Computed values

PBE predicts that a two-dimensional crystal of Sb$_2$S$_3$ (in-plane strain: +0.8%, biaxial) has an E$_{strained}$ − E$_{unstrained}$ of 0.562 meV/atom and a mean normal membrane stress (tension positive) of 0.336 N/m. r2SCAN gives NiAs-type CrTe an average DOS within approximately ±0.2 eV of the Fermi level of 0.353 states/eV per atom, an avg. Fermi velocity v$_F$ of 4.220 10⁵ m/s, a spin polarization near E$_F$ of 95.70 % and a largest single-site spin moment (m$_{max}$) of 3.841 μ_B. In experiments on it, the ordered moment is 2.45 μB (NiAs type, for Cr). PBE+D3(BJ) gives Cd$_3$Bi$_2$S$_2$Cl$_8$ [C2/m] a hole conductivity effective mass (directional harmonic mean) of 1.733 m_0. PBEsol predicts that RuCo$_2$PtSi$_8$ [Pmmm] has a ρ of 6.389 g cm⁻³, a mean nearest-neighbour (NN) spacing of 2.325 Å, a cell parameter a of 3.792 Å, a unit cell dimension b of 5.792 Å, a unit-cell edge length c of 7.558 Å and a Pt-site bond length averaged over the 8 nearest neighbours of 2.495 Å. rSCAN predicts that HfSi$_5$C$_5$Sn [P3m1] (remark: doubtful) has an average DOS within approximately ±0.4 eV of the Fermi level of 0.176 states/eV per atom. PBE predicts that Ga$_6$P$_5$As [Pmm2] (-0.8% (100) biaxial strain) has a mean atomic volume of 21.0 Å³ per atom. PBE predicts that BaSrSb$_4$O$_{12}$ [P2/m] (-1.5% (001) biaxial strain) (remark: doubtful) has a hole conductivity effective mass (directional harmonic mean) of 2.886 m_0. PBEsol predicts that Y$_2$CdZrO$_6$ [P2$_1$/c] has a calculated energy gap of 1.91 eV. HSE06@PBE gives Sn2SSe3 [P2/m] (+2.4% biaxial strain in the (001) plane) a calculated energy gap of 0.90 eV. GFN1-xTB (tight binding) gives PtS [P42/mmc] (+2% biaxial strain in the (001) plane) (remark: doubtful: it relaxed to a cell whose proportions differ from the given one's by over 8%) a calculated energy gap of 0.00 eV. Measurements on unstrained PtS (P42/mmc) find a band gap of 1.4 eV (powder, diffuse reflectance). LDA (VWN) gives CoFe$_2$Ni [P4/mmm] (lattice fixed to that of CoPd$_2$Ni) a net spin moment of 1.95 μ_B/atom. PBE predicts that MgCu$_2$SiO$_4$ [P$\bar{3}$m1] (pressure: 6 GPa) has a cell parameter a of 2.900 Å, a unit-cell edge length c of 11.58 Å, a ρ of 4.796 g cm⁻³, a mean nearest-neighbour (NN) spacing of 1.841 Å, a minimum first-shell distance around Mg of 2.009 Å and a longest Mg bond length in the first coordination shell of 2.009 Å. PBEsol predicts that Al$_3$P$_2$As [P3m1] (remark: without LO-TO splitting) has a top zone-centre optical mode of 434 cm-1. LDA predicts that a two-dimensional crystal of GaSe (+1.5% uniaxial strain along the shortest lattice vector) (remark: without LO-TO splitting) has a top zone-centre optical mode of 311 cm-1. LDA predicts that TiTa$_2$NbC$_4$ [Cmmm] has a cell parameter a of 6.208 Å, a unit cell dimension b of 8.783 Å, a unit-cell edge length c of 3.104 Å, a ρ of 10.81 g cm⁻³, a mean nearest-neighbour (NN) spacing of 2.183 Å and a minimum first-shell distance around Ti of 2.171 Å. PET-OMat-S (machine-learned potential) gives InBr$_3$ [P6$_3$/m] (remark: doubtful: it relaxed to a cell whose proportions differ from the given one's by over 8%) a mean atomic volume of 48.3 Å³ per atom. In experiments on InBr3 (C2/m), the volume is 30.33 Å³/atom (diffraction). PET-OMAD-S (machine-learned potential) gives hexagonal-diamond Ge [P6$_3$/mmc] a lowest zone-center optical phonon frequency (negative if imaginary) of 60.13 cm-1. PBEsol+D3(BJ) predicts that Mg2CdZnS4 [Cm] has a calculated E$_g$ (direct) of 2.442 eV. PBE predicts that fluorite CdF$_2$ (+1.6% (111) biaxial strain) has a lowest zone-center optical phonon frequency (negative if imaginary) of 181.5 cm-1, an average high-frequency dielectric constant of 2.820, a zero-frequency electronic refractive index (directional average) of 1.679 and a n$_e$ − n$_o$ of 0.006. Experimentally, unstrained CdF2 (C1 (fluorite), Fm-3m) has a refractive index of 1.56 (at 589 nm). Experimentally, unstrained CdF2 (Fm-3m) has an electronic permittivity of 2.4. MACE-MPA-0 (machine-learned potential) predicts that Zn$_4$GeSiO$_8$ [I$\bar{4}$] has a lowest zone-center optical phonon frequency (negative if imaginary) of 92.81 cm-1. PBEsol gives TiVCN [R3m] (lattice fixed to that of TiNbCN) an average DOS within approximately ±0.2 eV of the Fermi level of 0.492 states/eV per atom, an avg. Fermi velocity v$_F$ of 3.748 10⁵ m/s, an intraband plasma frequency ω$_p$ (isotropic average) of 4.521 eV, a basal-plane Drude plasma energy ħω_p of 4.923 eV, a ħω_p,c of 3.583 eV and a direction-averaged resistivity scaling figure of merit (ρ$_{0λ}$) of 10.22 10⁻¹⁶ Ω m². revTPSS gives Ba2TiRuO6 [Pmm2] a net spin moment of 0.07 μ_B/atom. PET-OMat-S (machine-learned potential) gives CuPt-ordered InP$_{0.5}$As$_{0.5}$ [R3m] (remark: without LO-TO splitting) a top zone-centre optical mode of 288 cm-1. MS2 gives NbGa3 [I4/mmm] an average DOS within approximately ±0.2 eV of the Fermi level of 0.138 states/eV per atom.